DFT results

Formula; Symmetry; Functional; Formation energy per atom [eV/atom]; measured
HfSiO4; I41md; r2SCAN; -3.23; HfSiO4 (I41/amd): formation enthalpy = -2050 kJ/mol (powder, 298 K, drop solution calorimetry)